{"formula": "monoclinic Ag2S", "sg": "P21/m", "xc": "DFT (PBEsol)", "atomic volume [A^3/atom]": 19.4, "measured": "Ag2S (P21/c): volume = 18.90 Å³/atom (diffraction)"}
{"formula": "monoclinic Cu2GaInO4", "sg": "C2/m", "xc": "DFT-LDA", "remark": "doubtful: it includes the strain energy of another functional's geometry", "formation energy from the elements [eV/atom]": -1.49}
{"formula": "monoclinic ClLiO3", "sg": "P21/m", "xc": "DFT (PBEsol)", "remark": "without LO-TO splitting", "highest-frequency Γ mode without LO–TO splitting [cm⁻¹]": 971}
{"formula": "tetragonal CaCu2S4Sr", "sg": "P4/mmm", "xc": "DFT (PBE)", "formation energy from the elements [eV/atom]": -1.03}
{"formula": "Ti2GaAl", "sg": "Pmm2", "case": "+3% uniaxial strain along [100]", "xc": "DFT-LDA", "unit-cell edge length a [angstrom]": 2.845, "length of lattice vector b [angstrom]": 5.508, "lattice constant c [angstrom]": 11.62, "density ρ [g/cm^3]": 5.262, "average nearest-neighbor distance [angstrom]": 2.744, "d_min(Ti–first shell) [angstrom]": 2.738}
{"formula": "tetragonal Cu2NiZn", "sg": "P4/mmm", "case": "uniaxial strain ∥ [001]: +3%", "xc": "DFT (PBEsol)", "remark": "doubtful", "average vF [10⁵ m/s]": 5.978}
{"formula": "trigonal Al2C4Nb3W3", "sg": "P3m1", "xc": "r2SCAN meta-GGA", "density ρ [g/cm^3]": 9.984, "average nearest-neighbor distance [angstrom]": 2.268, "unit-cell edge length a [angstrom]": 3.075, "lattice constant c [angstrom]": 18.93, "mean radius of the first coordination shell around the tungsten site [angstrom]": 2.152}
{"formula": "HfTiW2O10", "sg": "Pmm2", "xc": "DFT-LDA", "remark": "doubtful: the gap is so narrow that the bands may be crossed or inverted", "calculated minimum direct band gap [eV]": 0.331}
{"formula": "tetragonal LaOs2Si2", "sg": "I4/mmm", "xc": "revTPSS", "density of states within about 0.2 eV of the Fermi energy [states/eV per atom]": 0.516}
{"formula": "rhombohedral C3Pb2Si3Sn2", "sg": "R3m", "xc": "DFT (PBEsol)", "remark": "doubtful: it includes the strain energy of another functional's geometry", "formation energy from the elements [eV/atom]": 0.38}
{"formula": "tetragonal Ga2InNSb2", "sg": "I-4m2", "xc": "PET-MAD-S 1.6 (machine-learned potential)", "remark": "without LO-TO splitting", "highest-frequency Γ mode without LO–TO splitting [cm⁻¹]": 391}
{"formula": "orthorhombic C2NbSi2TiZr2", "sg": "Pmm2", "case": "(010) plane strained biaxially by +1.6%", "xc": "DFT (PBEsol)", "density of states within about 0.2 eV of the Fermi energy [states/eV per atom]": 0.561, "elastic strain energy [meV/atom]": 7.230, "average in-plane normal stress (+ tensile, − compressive) [GPa]": 4.701}